DFT results

NaLaTi2Bi2O2 (P4/nmm) was studied in r2SCAN+rVV10, where its V/N equals 20.4 Å3/atom.
SnAs2 (Pnnm) was studied in r2SCAN, where its V/N equals 25.0 Å3/atom.
SrGeOSe2 (P212121) was studied in r2SCAN+rVV10, where its V/N equals 24.1 Å3/atom.
Within B3LYP, AlZn7Cu16BiGe7S32 (Cm) is found to have a V/N of 20.2 Å3/atom.
Within r2SCAN, Ti3LiNa2C3 (Cmcm) is found to have a V/N of 17.0 Å3/atom.
Within r2SCAN, Pb3Rh8Sc6 (P-3m1) is found to have a V/N of 17.9 Å3/atom.
Within r2SCAN, InAuNd (P-62m) is found to have a V/N of 24.3 Å3/atom. Experimentally, it has a volume of 23.64 Å³/atom (diffraction).
Within r2SCAN, Ti20C16N3 (P4/m) (nonmagnetic calculation) is found to have a V/N of 10.3 Å3/atom.
Within r2SCAN, SnCs2S3 (Cmcm) is found to have a V/N of 34.2 Å3/atom.
Os2FeMn (Cmcm) was studied in r2SCAN, where its V/N equals 13.1 Å3/atom.
CuTa16Ti16C15N16 (R3m) (nonmagnetic calculation) was studied in r2SCAN, where its V/N equals 10.5 Å3/atom.
Within r2SCAN, HfCdBa2O5 (Ima2) is found to have a V/N of 16.7 Å3/atom.
Pb2Pt3Te2 (R-3m) was studied in r2SCAN, where its V/N equals 23.9 Å3/atom.
CsNi3Ge2Si2 (R-3m) was studied in PBEsol, where its V/N equals 18.9 Å3/atom.
MoZrN2 (Pnma) was studied in r2SCAN, where its V/N equals 11.0 Å3/atom.
AlMgYGeO6 (Ibca) was studied in r2SCAN, where its V/N equals 11.0 Å3/atom.